Simulation summary

1. brucite Mg(OH)₂ (P3̄m1): r2SCAN c33 67.4 GPa, c44 28.0 GPa, c66 62.8 GPa [experimental value: C33 = 46.3 GPa (brucite, trigonal, single crystal, 300 K, Brillouin scattering), C44 = 21.7 GPa (brucite, trigonal, single crystal, 300 K, Brillouin scattering)]
2. cubic GdB₆ (Pm3̄m): r2SCAN+rVV10 c33 494 GPa, c44 55.6 GPa, c66 55.6 GPa [experimental value: C44 = 42 GPa (single crystal, 200 K, ultrasonic)]
3. alpha-Sn (Fd3̄m): rev-vdW-DF2 c33 56.3 GPa, c44 25.6 GPa, c66 25.6 GPa [experimental value: C44 = 36.2 GPa (gray tin)]
4. malayaite (CaSnSiO₅): RPBE c33 180 GPa, c44 41.0 GPa, c66 46.3 GPa
5. pyrope (Mg₃Al₂Si₃O₁₂): optB88-vdW c33 283 GPa, c44 85.9 GPa, c66 85.9 GPa [experimental value: C44 = 90 GPa (pyrope, garnet, single crystal, 298 K)]
6. α-BiB3O6 (C2): PBE (remark: it relaxed far from the starting structure) c33 117 GPa, c44 7.2 GPa, c66 63.9 GPa
7. δ-VN: revPBE+D3 c33 713 GPa, c44 128 GPa, c66 128 GPa [experimental value: VN (cubic, Fm-3m): C44 = 132 GPa (epitaxial single-crystal film on MgO(001), 2.6 um thick, SAW velocity directional variation)]
8. alunite (KAl₃(SO₄)₂(OH)₆): vdW-DF3-opt2 c33 77.3 GPa, c44 48.9 GPa, c66 70.3 GPa